Simulation summary

We ran r²SCAN on CuCd₂InS₄ (space group I-4, No. 82) and found that its V/N is 23.2 Å³/atom.
We ran HSE06 on MgZnSe₂ (space group I-42d, No. 122) and found that its V/N is 24.7 Å³/atom.
We ran r2SCAN+rVV10 on PaZr₂ (space group Cmcm, No. 63) and found that its V/N is 23.4 Å³/atom.
When YMoC2 (space group Pnma) is calculated with r2SCAN+rVV10, the V/N is 12.9 Å³/atom.
We ran r²SCAN on Ba₂InGaO₅ (space group Imma, No. 74) and found that its V/N is 15.7 Å³/atom.
When In₃(PO₄)₂ (space group I-43d, No. 220) is calculated with HSE06, the V/N is 13.6 Å³/atom. When In3(PO4)2 (I-43d) is measured, the volume is 13.34 Å³/atom (293 K, diffraction).
When Mg₇ZnGe₈As₁₂P₄ (space group P1, No. 1) is calculated with r2SCANh, the V/N is 23.6 Å³/atom.
We ran r²SCAN on Na2Zn2Si2O7 (space group Ama2) and found that its V/N is 12.3 Å³/atom.